Calculated properties

Formula & Symmetry & Method & V/N [Å³ per atom] & expt. \\
\hline
ScIn3S6 & R3 & r2SCAN+rVV10 & 22 & - \\
O$_{11}$Si$_4$V$_2$ & #2 & HSE & 12 & - \\
HfP$_2$Sr & #166 & r²SCAN & 23 & - \\
Cs$_3$IO & #194 & r²SCAN & 41 & - \\
Dy3Fe6Ge5 & Immm & r²SCAN & 17 & - \\
BiHf$_2$NaO$_6$ & #31 & HSE & 13 & - \\
B$_4$Ir$_4$Sr & #86 & r²SCAN & 13 & - \\
zinc-blende MgSe & F-43m & r2SCAN+rVV10 & 26 & - \\
RhSn$_3$Sr$_3$ & #12 & r²SCAN & 30 & - \\
Cu$_2$Sn & #194 & r²SCAN & 16 & - \\
F$_2$O$_9$Pb$_2$Ti$_4$ & #12 & r2SCAN+rVV10 & 12 & - \\
Na$_2$Te$_2$ & #194 & HSE & 32 & - \\
C$_3$GaNb$_4$ & #194 & r²SCAN & 13 & - \\
B$_2$BaSe$_6$ & #64 & r²SCAN & 26 & volume = 24.85 Å³/atom (diffraction) \\
AlGaTe$_4$Zn & #82 & r2SCAN+rVV10 & 30 & - \\
As$_2$Ga$_2$Rb$_3$ & #71 & r²SCAN & 32 & - \\
Co3In2O8 & C2/m & r²SCAN & 10 & - \\
AgAlS$_4$Sn & #82 & r²SCAN & 24 & - \\
O$_6$Sc$_2$Te & #150 & r²SCAN & 12 & - \\
Cd$_3$Hg$_2$S$_4$Se & #119 & r²SCAN & 26 & - \\
B$_6$Mo$_2$V$_3$ & #65 & r²SCAN & 9 & - \\
FeMo$_5$Ta$_6$ & #71 & r²SCAN & 16 & - \\
Hf$_3$Ni$_2$Zr$_2$ & #65 & r²SCAN & 19 & - \\
ZnTi6N4 & Cmcm & r²SCAN & 11 & - \\